Calculated properties

Task: estimate the the study of a defect (r2SCAN, against HSE06's band edges, with one trapped carrier's self-interaction removed) result for Ca on Ge's site in Mg2GeO4 (Fd-3m).
Answer: defect formation energy for a midgap Fermi level, minimized over the allowed atomic chemical potentials 3.99 eV

Task: estimate the DFT-HSE06 result for GeSi$_2$Se$_6$ (No. 43).
Answer: theoretical direct gap E$_g$^dir 2.79 eV and theoretical band gap with SOC 2.78 eV

Task: estimate the r2SCAN+rVV10 result for Na2GeO3 (Cmc21).
Answer: volume per atom 13.6 Å³ per atom
Experiment gives it a volume of 13.78 Å³/atom (diffraction).

Q: What does the study of a defect (r2SCAN, against HSE06's band edges, with one trapped carrier's self-interaction removed) give for a Fe$_\text{i}$ center in 3C-SiC?
A: The defect formation energy for a midgap Fermi level, minimized over the allowed atomic chemical potentials is 4.85 eV and the midgap interstitial formation energy E$_{form}$ relative to the elemental phase is 4.76 eV.

Q: What does DFT-HSE06 give for Ca$_6$PbO$_8$ (No. 225)?
A: The theoretical direct gap E$_g$^dir is 3.56 eV, the theoretical band gap with SOC is 3.46 eV, the mass density is 4.34 g/cm3 and the formation energy ΔE$_{cp}$ relative to the most competing phases is 14 meV/atom.

Task: estimate the DFT-r2SCAN result for β-Mn$_3$Al$_9$Si.
Answer: transport spin polarisation P$_t$ (negative for minority spin) 39 %, minimum directional plasma frequency 3.44 eV, ω$_p$ (maximum over directions) 3.57 eV, product of bulk resistivity and electron mean free path 18.5 10⁻¹⁶ Ω m², ρ$_{0λ}$ along the optimal transport axis 18.4 10⁻¹⁶ Ω m² and (ρλ)_max (worst axis) 18.9 10⁻¹⁶ Ω m²

Q: What does DFT-r2SCAN give for Ni$_2$FeSbO$_6$ (No. 146)?
A: The rigidity modulus is 88 GPa and the Young modulus is 231 GPa.

Q: What does r2SCAN+rVV10 give for a (310) slab of Nd$_2$MgSe$_4$ (No. 227)?
A: The specific surface energy is 0.68 J/m^2.

Q: What does DFT-r2SCAN give for CoRh$_2$Se$_4$ (No. 12)?
A: The rigidity modulus is 42 GPa and the Young modulus is 108 GPa.

Q: What does DFT-r2SCAN give for Ta4NiGa (I422)?
A: The rigidity modulus is 89 GPa and the Young modulus is 235 GPa.

Q: What does DFT-r2SCAN give for Ca2PtIrO6 (C2/m)?
A: The magnetization M is 0.00 Bohr magnetons per atom.

Task: estimate the r2SCAN+U result for Ni5HfO4(BO3)2 (Pbam).
Answer: bulk modulus 168 GPa

Q: What does r2SCAN+rVV10 give for a (0001) slab of 3R-NbS$_2$ (No. 160)?
A: The specific surface energy is 0.20 J/m^2.

Task: estimate the DFT-PBEsol result for YAl (No. 63).
Answer: heat of formation -0.42 eV per atom

Q: What does r2SCANh give for Cu$_2$SiSe$_3$ (No. 9)?
A: The theoretical direct gap E$_g$^dir is 1.38 eV, the theoretical band gap with SOC is 1.36 eV, the mass density is 5.25 g/cm3 and the formation energy ΔE$_{cp}$ relative to the most competing phases is -1 meV/atom.
When it is measured, the density is 5.15 g/cm³ (β, monoclinic).

Q: What does DFT-r2SCAN give for the (110) surface of ZrTa2N (P4/nmm)?
A: The specific surface energy is 2.22 J/m^2.